Computed values

At the revPBE level, Ca₄LaO(BO₃)₃ (No. 8) shows a volume of 13.6 Å³/atom. In experiments on it, the volume is 13.01 Å³/atom (diffraction).
According to optB88-vdW, TlPbI₃ (No. 63) has a volume of 41.7 Å³/atom. Experimentally, it has a volume of 40.81 Å³/atom (diffraction).
At the PBE0 level, ThRh3 (Pm-3m) shows a volume of 17.1 Å³/atom. Experimentally, it has a volume of 18.17 Å³/atom (diffraction).
According to rVV10, Ba₂NiWO₆ (No. 225) has a volume of 13.6 Å³/atom. In the lab, it shows a volume of 13.11 Å³/atom (diffraction).